Calculated properties

Within SevenNet-l3i5+D3(BJ) (machine-learned potential), F (fluorine) (R-3m) is found to have a lowest optical phonon at the zone centre (negative if imaginary) of -77.43 cm⁻¹.
Within LDA (VWN)+SOC, Pt<sub>6</sub>MoAl (P4/mmm) is found to have a density of states within about 0.2 eV of the Fermi level of 0.730 states/eV per atom.
Within HSE, SnMnN<sub>2</sub> (I-42d) (remark: not the ground state) is found to have a largest spin moment on one atom of 4.281 μB.
Within r²SCAN, VB (vanadium monoboride) (Pnma) is found to have a density of 5.700 g/cm³, a mean distance to the nearest neighbour of 2.006 Å, a lattice constant a of 5.647 Å, a lattice constant b of 2.967 Å, a lattice constant c of 4.295 Å and a mean distance from the V site to its 7 nearest neighbours of 2.246 Å. When VB (CrB type, Cmcm) is measured, the density is 5.44 g/cm³ (pycnometry).
ordered Sn<sub>0.875</sub>Si<sub>0.125</sub> (R3m) was studied in HSEsol, where its volume equals 32.1 Å³/atom.
Within HSE, ZnLuNi (P-62m) is found to have a lowest optical phonon at the zone centre (negative if imaginary) of 39.74 cm⁻¹.
MoVSi<sub>4</sub>C<sub>6</sub> (P3m1) was studied in HISS, where its density of states within about 0.4 eV of the Fermi level equals 0.179 states/eV per atom.
Within HSE, Mg<sub>4</sub>CdSSe<sub>4</sub> (I-4m2) is found to have a calculated band gap of 3.00 eV.
Within GGA-PBEsol, CoTe (P63/mmc) (remark: without LO-TO splitting) is found to have a highest zone-center phonon of 246 cm-1.
Within DFT-LDA, downeyite (selenium dioxide) (remark: doubtful: it includes the strain energy of another functional's geometry) is found to have a formation energy of -0.93 eV/atom. When it is measured, the formation enthalpy is -225.4 kJ/mol, or -0.7787 eV/atom (298 K).
SnNaI<sub>3</sub> (Cmc2<sub>1</sub>) was studied in HSE, where its calculated band gap equals 2.64 eV.
Within GGA-PBEsol, HgMgLi<sub>2</sub>N<sub>2</sub> (R3m) is found to have a shear modulus (Hill average) of 47.42 GPa, a Young's modulus (Hill average) of 121.8 GPa, an elastic constant C11 of 152.6 GPa, an elastic constant C12 of 39.41 GPa, an elastic constant C13 of 83.88 GPa and an elastic constant C33 of 129.4 GPa.
Within HLE16, BiCa<sub>4</sub>Se<sub>2</sub>I (I4/mmm) is found to have a mean electronic relative permittivity of 5.981 and a long-wavelength refractive index (mean over directions) of 2.446.
Within GGA-PBEsol, CsCl-type AlMo is found to have a formation energy of 0.11 eV/atom.
Ir<sub>2</sub>LaB<sub>2</sub>N (Fmmm) was studied in r2SCAN-L, where its volume equals 12.9 Å³/atom.
Bi<sub>3</sub>SbTe<sub>4</sub>I<sub>4</sub> (P3m1) was studied in r2SCAN+D3(BJ), where its electron effective mass equals 0.36 m_e.
CoMo (P4/mmm) was studied in optB88-vdW, where its lowest optical phonon at the zone centre (negative if imaginary) equals 165.0 cm⁻¹.
Within HSE, SrAsH (P2<sub>1</sub>/m) (under biaxial strain of +1.6% in the (010) plane) is found to have a longest distance from Sr to its first shell of neighbours of 2.769 Å and a strain normal to the (010) plane of -1.046 %.
Within HSE, BaCuBSe3 (C2/m) (at 6 GPa) is found to have a calculated band gap of 1.33 eV.
Al2SnTe (I-42d) was studied in GAM, where its shear modulus (Hill average) equals 22.52 GPa, its Young's modulus (Hill average) equals 55.91 GPa, its elastic constant C11 equals 57.18 GPa, its elastic constant C12 equals 26.44 GPa and its elastic constant C13 equals 24.48 GPa.
wurtzite cadmium sulfide (P6<sub>3</sub>mc) (under uniaxial strain of -1% in the [11-20] direction) was studied in vdW-DF-C09, where its volume equals 25.2 Å³/atom. When unstrained CdS (P63mc) is measured, the volume is 25.12 Å³/atom (diffraction).
Within r²SCAN, Pb2HgZn3O6 (P3m1) is found to have a density of 8.179 g/cm³, a mean distance to the nearest neighbour of 2.092 Å, a lattice constant a of 3.400 Å, a lattice constant c of 18.39 Å and a mean distance from the Pb site to its 4 nearest neighbours of 2.380 Å.
SiGe<sub>4</sub>C (P3m1) was studied in r2SCAN+SOC, where its density of states within about 0.2 eV of the Fermi level equals 0.071 states/eV per atom.
Zn<sub>2</sub>Cu<sub>3</sub>Ta (P4/mmm) was studied in r²SCAN, where its resistivity at 300 K equals 9.9 μΩ cm.